Simulation summary

- PbCd2S3 (Cc, monoclinic), atomic ordering with P1 symmetry: MACE-MPA-0 (machine-learned potential) formation energy -0.5 eV per atom
- LiCuO (Cmme, orthorhombic): SevenNet-l3i5 (machine-learned potential) formation energy -1.1 eV per atom [experiment: LiCuO (I4/mmm): formation enthalpy -391.9 kJ/mol (powder, 298 K, oxide melt drop solution calorimetry)]
- TaNbN2 (P4/mmm, tetragonal): DFT (PBEsol) formation energy -1.1 eV per atom
- Ga3InAs4 (P-43m, cubic): PBE+D3 formation energy -0.3 eV per atom
- BaPbZrRuO6 (P4mm): SevenNet-0 (machine-learned potential) formation energy -2.1 eV per atom
- LuAl3O6 (R3, rhombohedral): MACE-MPA-0+D3(BJ) (machine-learned potential) formation energy -3.4 eV per atom
- Li2InFeS4 (F222): DFT (PBE) formation energy -0.7 eV per atom
- CdHgS2 (R3m, rhombohedral): DFT (PBEsol) formation energy -0.4 eV per atom
- Zn2PCl (P3m1, trigonal): DFT (PBEsol) formation energy -0.4 eV per atom
- Ag2ReMoO6 (R-3): DFT (PBE) formation energy -1.2 eV per atom
- Ni2AuSn (Fm-3m, cubic): PET-OMat-S (machine-learned potential) formation energy -0.1 eV per atom
- Ca2PbZrO6 (Fm-3m, cubic): MACE-MPA-0 (machine-learned potential) formation energy -2.4 eV per atom